When Eu3Bi2 [R-3c] is calculated with MACE-MPA-0 (machine-learned potential) (remark: doubtful: it relaxed to a cell whose proportions differ from the given one's by over 8%), the formation energy is -0.71 eV/atom.
When Ta3O8 [Pmma] (-1.5% uniaxial strain along [010]) is calculated with LDA, the density of states within about 0.4 eV of the Fermi level is 0.386 states/eV per atom.
We ran GGA-PBEsol on Co2B [I4/mcm] (at 7.5 GPa) and found that its volume is 8.2 Å³/atom. When Co2B (I4/mcm) at ambient pressure is measured, the volume is 8.85 Å³/atom (diffraction).
We ran GGA-PBEsol on MgCu2TiSe4 [I-4] (remark: doubtful) and found that its hole mass (harmonic mean over directions) is 0.979 m_e.
When ordered Sn0.1Ge0.1Si0.8 [Imm2] is calculated with GFN1-xTB (tight binding), the lowest optical phonon at the zone centre (negative if imaginary) is 44.88 cm⁻¹.
When Hg3Be5S7Se [P3m1] (+2.4% biaxial strain in the (10-10) plane, other dimensions held) is calculated with CAM-B3LYP, the calculated smallest direct gap is 3.890 eV.
When DyIBr [P21/m] (on the lattice of LaIBr) is calculated with TM, the density of states within about 0.2 eV of the Fermi level is 2.120 states/eV per atom, the spin polarisation near the Fermi level is -79.86 % and the largest spin moment on one atom is 4.118 μB.
We ran r²SCAN on Ta4Pd [I4/m] (at 10 GPa) and found that its lattice constant a is 7.071 Å, its lattice constant c is 3.335 Å, its density is 16.54 g/cm³, its mean distance to the nearest neighbour is 2.777 Å, its shortest distance from Ta to its first shell of neighbours is 2.771 Å and its longest distance from Ta to its first shell of neighbours is 3.335 Å.